Q: What does MACE-MPA-0 (machine-learned potential) give for TaNbRuCo3 (space group R3m) (+2.4% biaxial strain in the (11-20) plane)?
A: The volume is 13.8 Å³/atom.

Q: What does r2SCAN meta-GGA give for ReCo$_3$ (space group P6$_3$/mmc, no. 194) (remark: doubtful; without LO-TO splitting)?
A: The top optical phonon is 292 cm-1.

Q: What does r2SCAN+D3(BJ) give for α-tetrathiafulvalene (C$_6$H$_4$S$_4$) (space group P2$_1$/c, no. 14)?
A: The lowest optical phonon at the zone centre (negative if imaginary) is 39.34 cm⁻¹.

Q: What does optB88-vdW give for CdO (space group Fm-3m) (-1.5% uniaxial strain along [001])?
A: The volume is 13.4 Å³/atom.
In experiments on unstrained CdO (Fm-3m), the volume is 12.94 Å³/atom (diffraction).

Q: What does HISS+SOC give for Au$_4$Sn (space group I4/m, no. 87)?
A: The calculated band gap is 0.00 eV.

Q: What does HISS+SOC give for Ba$_2$Pt$_3$CuSn$_4$ (space group P$\bar{4}$m2, no. 115)?
A: The calculated band gap is 0.00 eV.

Task: estimate the HSE06 hybrid DFT result for Pb$_2$SiS$_4$ (space group Ama2, no. 40).
Answer: calculated band gap 2.54 eV

Q: What does DFT-LDA give for ScIr2Hf (space group Fm-3m)?
A: The energy of formation is -0.95 eV/atom.

Task: estimate the OFR2 result for Zr$_2$CoNiSi$_2$ (space group C2/m, no. 12).
Answer: density of states within about 0.2 eV of the Fermi level 0.586 states/eV per atom

Q: What does DFT (PBEsol) give for CoPS (space group Pmn2$_1$, no. 31)?
A: The onset of strong absorption (10 per μm) is 1.322 eV, the reflectance at 589 nm is 48.81 %, the refractive index at 589 nm is 5.173, the extinction coefficient at 589 nm is 1.521, the refractive index at 193 nm is 1.573 and the extinction coefficient at 193 nm is 2.083.

Task: estimate the DFT (PBEsol) result for Pt.
Answer: volume 15.0 Å³/atom
In the lab, Pt (Fm-3m) shows a volume of 15.08 Å³/atom (diffraction).

Q: What does PBEsol+SOC give for TaW$_2$Cu (space group Fm$\bar{3}$m, no. 225)?
A: The density of states within about 0.2 eV of the Fermi level is 0.941 states/eV per atom.

Q: What does r2SCAN+D3(BJ) give for C$_{12}$H$_{12}$N$_2$Te$_2$ (space group P$\bar{1}$, no. 2) (-1.2% uniaxial strain parallel to [001])?
A: The volume is 11.2 Å³/atom.
In experiments on unstrained C12H12N2Te2 (P-1), the volume is 11.63 Å³/atom (93 K, diffraction).

Task: estimate the WC result for hcp Fe (space group P6$_3$/mmc, no. 194) (ferromagnetic alignment).
Answer: net moment 0.00 μB/atom
In the lab, Fe (bcc, Im-3m) shows a saturation moment per atom of 2.2 μB (0 K).

Task: estimate the HSE06 hybrid DFT result for Zr$_5$NbC$_5$ (space group C2/m, no. 12).
Answer: calculated band gap 0.00 eV

Q: What does GFN1-xTB (tight binding) give for Pt$_2$Se$_3$ (space group R$\bar{3}$m, no. 166) (biaxially strained by -3% in the (0001) plane, cell otherwise fixed)?
A: The density of states within about 0.2 eV of the Fermi level is 0.324 states/eV per atom.

Task: estimate the evGW0@PBEsol result for Tl6WO12 (space group R-3).
Answer: calculated band gap 0.70 eV

Task: estimate the r2SCAN+D3(BJ)-ATM result for Y$_3$ScO$_6$ (space group R3, no. 146) (remark: doubtful).
Answer: hole mass (harmonic mean over directions) 2.511 m_e

Q: What does r2SCAN meta-GGA give for ordered GaSb$_{0.5}$As$_{0.5}$ (space group Ima2, no. 46) (remark: doubtful: a label or description may not fit the structure that was computed)?
A: The energy relative to the Cmmm order is 16.99 meV/atom.

Q: What does PET-MAD-S 1.6 (machine-learned potential) give for Sr$_2$PdLiAs$_2$ (space group P$\bar{6}$m2, no. 187) (remark: without LO-TO splitting)?
A: The top optical phonon is 407 cm-1.

Task: estimate the DFT-LDA result for Cs$_3$H$_2$F (space group Cmcm, no. 63).
Answer: onset of strong absorption (10 per μm) 3.202 eV, reflectance at 589 nm 10.46 %, refractive index at 589 nm 1.956, extinction coefficient at 589 nm 0.000, refractive index at 193 nm 1.489 and extinction coefficient at 193 nm 0.613

Task: estimate the DFT (PBEsol) result for YFeB (space group P4/nmm, no. 129) (pressure: 16 GPa).
Answer: density of states within about 0.2 eV of the Fermi level 0.957 states/eV per atom and largest spin moment on one atom 0.000 μB

Task: estimate the r2SCAN+D3(BJ)+SOC result for Au5Zn3 (space group P4/mmm).
Answer: density of states within about 0.2 eV of the Fermi level 0.223 states/eV per atom

Q: What does HSE06 hybrid DFT give for Cs$_2$AuH$_5$ (space group I4mm, no. 107)?
A: The calculated smallest direct gap is 2.337 eV and the hole mass (harmonic mean over directions) is 1.470 m_e.